Computed values

- Hf3Cr2C2N3 (No. 160): MACE-MPA-0 (machine-learned potential) minimum optical phonon frequency ω_min at the Γ point (imaginary modes negative) 76.72 cm^-1
- C8H8Fe2N8O4S2 (No. 2), 0.5 GPa: rVV10 (remark: doubtful: the cell isn't fully relaxed; without LO-TO splitting) ω_max(Γ) 3141 cm^-1
- Mg2CdZn2Te5 (I-4m2): PET-MAD-S 1.6 (machine-learned potential) (remark: without LO-TO splitting) ω_max(Γ) 304 cm^-1
- ordered CuIn0.5Al0.5Se2 (No. 39): PET-OMat-S (machine-learned potential) Voigt–Reuss–Hill shear modulus 22.51 GPa, VRH-averaged elastic modulus E 59.55 GPa, maximum zone-centre vibrational frequency of the computational cell 362.9 cm^-1, energy relative to the I-42m ordering 30.55 meV per atom, ν (Hill average) 0.323, isotropic aggregate VP 4.109 km/s
- NaLiZnTe2 (No. 156), (0001) plane strained biaxially by +3%: DFT-HSE06 computed smallest direct gap 1.575 eV, hole effective mass (harmonic mean over directions) 0.435 m_e, ΔE vs. the undeformed cell 10.25 meV per atom, average of the two in-plane principal stresses (tension taken as positive) 1.858 GPa
- rock-salt indium mononitride (No. 225), (001) plane strained biaxially by -2.4%: WC atomic volume 12 Å3/atom [experimental value: unstrained InN (P63mc): volume 15.39 Å³/atom (diffraction)]
- NiAs-type baria (No. 194): DFT-HSE06 computed band gap 3.8 eV [experimental value: BaO (rocksalt, Fm-3m): band gap 4.0 eV]
- Rb3RuH6 (No. 225), 3 GPa: DFT-r2SCAN largest single-site spin moment (m_max) 0.958 μB
- CSi5 (No. 155): DFT-PBEsol Voigt–Reuss–Hill shear modulus 72.08 GPa, VRH-averaged elastic modulus E 177.7 GPa, C11 221.5 GPa, C12 69.41 GPa, C13 35.06 GPa, C33 274.7 GPa
- Ti2SnSe6 (P-31m): rev-vdW-DF2 (remark: without LO-TO splitting) ω_max(Γ) 273 cm^-1
- ordered Si0.5Sn0.5 (No. 186), (0001) plane strained biaxially by +1%: DFT-r2SCAN atomic volume 28 Å3/atom
- MoRu6Co3 (P3m1), +3% biaxial strain in the (10-10) plane, other dimensions held: DFT-HSE06 computed band gap 0.0 eV